Calculated properties

* MgAlGaO4 [Cmc21]: HSE06 hybrid DFT formation energy -2.55 eV/atom
* orthorhombic Nb2MoSi6 [No. 21]: DFT-LDA formation energy -0.61 eV/atom
* Ti2Ir [I4/mcm]: PBEsol+DMFT largest lasting moment of a d shell in the paramagnet 0.198 μB, largest instantaneous moment of a d shell 1.606 μB, mass enhancement of the quasiparticles 1.206
* CdBeZn2S4 [P3m1], on the lattice of MgBeZn2S4: LC-ωPBE (remark: without LO-TO splitting) highest zone-center phonon frequency 642 cm-1
* CaPtSi2 [P63/mmc]: MACE-MPA-0 (machine-learned potential) shear modulus (Hill average) 33.25 GPa, Young's modulus (Hill average) 86.66 GPa, elastic constant C11 185.2 GPa, elastic constant C12 137.9 GPa, elastic constant C13 23.62 GPa, elastic constant C33 67.52 GPa
* tetragonal Al2GeTe [No. 122], shear strain of +2.25% between the [100] and [001] directions: HSE06 hybrid DFT calculated band gap 1.56 eV
* tetragonal Li2BeSnTe4 [No. 82]: PBEsol+SOC hole mass (harmonic mean over directions) 0.309 m_e
* TiAuZnAl [Pmmm]: BLYP formation energy -0.37 eV/atom
* monoclinic Sn3Ge5 [No. 8], (001) plane strained biaxially by +3%: r2SCAN meta-GGA density of states within about 0.2 eV of the Fermi level 0.052 states/eV per atom, energy relative to the unstrained cell 16.60 meV/atom, mean in-plane stress, positive in tension 3.090 GPa
* orthorhombic CsRbSn2F6 [No. 38]: r2SCAN meta-GGA volume 22.8 Å³/atom
* CaRh2GaGe [I4mm]: r2SCAN meta-GGA density of states within about 0.2 eV of the Fermi level 0.393 states/eV per atom, Drude plasma energy (mean over directions) 4.480 eV, Drude plasma energy (in the basal plane) 4.005 eV, Drude plasma energy (along c) 5.305 eV, resistivity times mean free path, ρλ (mean over directions) 15.03 10⁻¹⁶ Ω m², resistivity times mean free path, ρλ (in the basal plane) 17.53 10⁻¹⁶ Ω m²
* L21 Ru2MnGa: r²SCAN+rVV10 (remark: not the ground state) density of states within about 0.2 eV of the Fermi level 0.424 states/eV per atom, mean Fermi velocity 3.735 10⁵ m/s, spin polarisation near the Fermi level 70.31 %, largest spin moment on one atom 3.013 μB
* rhombohedral Mg4TeO7 [No. 146]: DFT (PBEsol) formation energy -1.43 eV/atom
* rhombohedral Hg3ZnSe4 [No. 160], (11-20) plane strained biaxially by +2%: MACE-MPA-0 (machine-learned potential) energy relative to the unstrained cell 5.253 meV/atom, mean in-plane stress, positive in tension 1.449 GPa
* elpasolite K2NaInF6: r²SCAN+D3(BJ) volume 15.2 Å³/atom
* monoclinic Hg2CdSTe2 [No. 8]: r2SCAN meta-GGA formation energy -0.33 eV/atom
* BaSrTeBr2 [P2/m]: MACE-MPA-0+D3(BJ) (machine-learned potential) volume 39.4 Å³/atom
* orthorhombic Zr2PdSi2 [No. 71]: DFT (PBEsol) calculated band gap 0.00 eV
* magnesite (magnesium carbonate) [No. 167], under 5 GPa: PET-OMAD-S (machine-learned potential) volume 8.9 Å³/atom; vs experimental value: MgCO3 (R-3c) at ambient pressure: volume 9.32 Å³/atom (diffraction)
* trigonal CaMg5As4 [No. 164], (10-10) plane strained biaxially by -1.5%: HSE06 hybrid DFT volume 21.9 Å³/atom
* trigonal Ca2Ag3 [No. 164]: DFT (PBEsol) bulk modulus 34 GPa
* rhombohedral Na2CoO2 [No. 166]: DFT (PBEsol) volume 14.0 Å³/atom
* monoclinic SnPtS2Se2 [No. 12], -0.8% [001] uniaxial strain: HSE06+D3(BJ) calculated band gap 0.94 eV
* orthorhombic Nb6Mo3W [No. 38]: DFT (PBEsol) density of states within about 0.4 eV of the Fermi level 0.834 states/eV per atom, shear modulus (Hill average) 76.08 GPa, Young's modulus (Hill average) 205.0 GPa, highest zone-centre vibration of the computed cell 243.7 cm⁻¹, energy of mixing from Nb3Mo2 and Nb3W2 in the I4/mmm structure 0.350 meV/atom, Poisson's ratio (Hill average) 0.347